First-principles data

Sr3SeS2 [P-3m1] by r²SCAN+rVV10 => bulk modulus B0 52 GPa
AlAu6La [P4/mmm] by r²SCAN => bulk modulus B0 111 GPa
AuPd4Cr [C2/m] by r²SCAN => bulk modulus B0 167 GPa
AlB2-type tantalum diboride [P6/mmm] by r²SCAN => bulk modulus B0 317 GPa [experimental value: bulk modulus = 336.3 GPa (AlB2-type hexagonal, powder, equation of state from high-pressure X-ray diffraction)]
Sn2RhY2 [C2/m] by r²SCAN => bulk modulus B0 87 GPa
BaIn4Ga [Cmcm] by r²SCAN => bulk modulus B0 38 GPa
Mg3TeO6 [R3] by r²SCAN => bulk modulus B0 151 GPa
Ba2YInS5 [Cmc21] by r²SCAN+rVV10 => bulk modulus B0 44 GPa
Sc2AlMoO6 [R3] by r²SCAN+U => bulk modulus B0 205 GPa
IrRh5V2 [Amm2] by r²SCAN => bulk modulus B0 291 GPa
Zn2Ag3Sc [P63/mmc] by r²SCAN => bulk modulus B0 94 GPa
CuPt5Sc4 [P4/mmm] by r²SCAN => bulk modulus B0 160 GPa